How well do first-principles methods describe Ru2Si3 (Pbcn)?

Density
- expt.: 7 g/cm³
- expt.: 6.95 g/cm³ (orthorhombic Ru2Ge3 type, X-ray density)
- expt.: 6.96 g/cm³ (orthorhombic Ru2Ge3 type, X-ray density)
- calculated, PBEsol: 6.97 g/cm³
- calculated, r²SCAN: 6.93 g/cm³
- calculated, r2SCAN+rVV10: 6.97 g/cm³
- calculated, r2SCANh: 7.01 g/cm³

Lattice thermal conductivity at 300 K
- expt.: 2 W/(m K) (thermal conductivity, 300 K)
- calculated, Boltzmann equation in PBEsol: 3.38 W/(m K)

Volume
- expt.: 13.45 Å³/atom (diffraction)
- calculated, PBEsol: 13.6 Å³/atom
- calculated, r2SCAN+D3: 13.54 Å³/atom
- calculated, BEEF-vdW: 13.96 Å³/atom
- calculated, r2SCAN+rVV10: 13.65 Å³/atom
- calculated, r2SCAN0: 13.37 Å³/atom
- calculated, HSE06: 13.47 Å³/atom
- calculated, AM05: 13.5 Å³/atom
- calculated, LDA: 13.37 Å³/atom
- calculated, PBE: 13.95 Å³/atom
- calculated, PBE0: 13.5 Å³/atom
- calculated, vdW-DF-cx: 13.73 Å³/atom
- calculated, r²SCAN: 13.72 Å³/atom
- calculated, rev-vdW-DF2: 13.87 Å³/atom
- calculated, OFR2: 13.69 Å³/atom